DFT results

HgTi(AsO4)2 (C2/m), (10-1) surface; HSE06, with the vacuum from r²SCAN+rVV10; ionization potential from the HSE06 hybrid functional 9.52 eV; EA (HSE06) 5.48 eV
ThGeTe (I4/mmm), (001) surface; r²SCAN+rVV10; WF 4.95 eV
GaAs grown at 875 °C (anion share 0.5) with Mg at a doping level of 10^15.8 cm⁻³; VASP (PBEsol); log10 of the free hole concentration p in cm⁻³ 16.47; log10 of the compensating charge concentration in cm⁻³ 13.56; μ − μ$_{sat}$ -1.12 eV
pyrochlore Lu$_2$Ge$_2$O$_7$; r²SCAN; hydrogenic donor binding energy 17.36 meV; orbit radius of a donor electron in the hydrogenic model 22.5 Å; ε$_{static}$ (point-charge screening) 18.4
Mg$_2$BiI (#122); r²SCAN+rVV10; E$_f$ -0.50 eV atom⁻¹
BaSn(PO4)2 (C2/m); r²SCAN; mass density 4.34 g/cm^3; formation energy ΔE$_{cp}$ relative to the most competing phases -44 meV per atom; atomization energy per atom 5.49 eV atom⁻¹ [experiment: density 4.369 g/cm³ (single crystal, 298 K, X-ray density, single-crystal X-ray diffraction)]
GaTi$_2$VO$_8$ (#63); HSE06; calculated bandgap 2.94 eV
Si_(1−x)Ge_x (x = 5%) doped with 10^16.1 cm⁻³ In and grown at 700 °C; VASP (PBEsol); log10 of the free hole concentration p in cm⁻³ 16.41; acceptor level above the valence band maximum 0.0710 eV; μ − μ$_{sat}$ 0.124 eV
Li$_2$ZnO$_2$ (#137); r²SCAN; magnetic moment per atom 0.00 μB per atom
ottemannite Sn$_2$S$_3$ (#62); HSE06+D3; calculated direct band gap 1.06 eV; mass density 4.98 g/cm^3; formation energy ΔE$_{cp}$ relative to the most competing phases 2 meV per atom [experiment: density 4.87 g/cm³ (ottemannite, synthetic)]
Ba$_4$Pd$_{11}$Cd$_2$ (#12); r²SCAN; cell volume per atom 21.8 Å³ per atom
Rh2In2Sn (P-3m1); r²SCAN; E$_f$ -0.47 eV atom⁻¹
SmSF (#129); r²SCAN; cell volume per atom 17.2 Å³ per atom [experiment: volume 17.29 Å³/atom (diffraction)]
Ca$_2$SnSe$_4$ (#227); r²SCAN; E$_f$ -1.40 eV atom⁻¹
10 µm thick 2H-C layer doped at 5 × 10¹⁶ cm⁻³; Quantum ESPRESSO (PBE); BV 741 V; E$_{max}$ at breakdown 4.87 MV/cm; impact ionization (II) threshold for holes 6.40 eV
carbon in −1%-strained Al$_{32}$Ga$_{16}$N$_{48}$; HSE (32% exact exchange); ΔE vs. unstrained binaries 25 meV per cation
CdAlBr$_3$Cl (#2); HSE06+D3; magnetic moment per atom 0.00 μB per atom
As2O3 (Cmc21); r²SCAN; E$_f$ -1.23 eV atom⁻¹ [experiment: As2O3 (phase not stated): formation enthalpy -157 kcal/mol (298 K)]
Ca$_3$Y$_8$N$_9$H$_2$ (#12); r²SCAN+rVV10; calculated bandgap 0.00 eV
Nb5Se6S4 (P-6m2), (0001) surface; PBE; specific surface energy 0.02 J m-2
Pa$_3$Np (#221); PBE; largest atomic magnetic moment 3.31 Bohr magnetons; μ_0M_s 0.00 T; absolute DOS spin polarization at E$_F$ 0.0 %; energy change from FM to the most stable non-FM ordering -58.7 meV per magnetic atom
Cs$_3$SbO$_4$ (#11); r²SCAN; mass density 4.78 g/cm^3; formation energy ΔE$_{cp}$ relative to the most competing phases -168 meV per atom; atomization energy per atom 3.70 eV atom⁻¹
Re$_3$As$_7$ (211) (#229), alt. termination; r²SCAN; specific surface energy 0.93 J m-2
Al2Ru2TbB (P4/mmm); r²SCAN; E$_f$ -0.70 eV atom⁻¹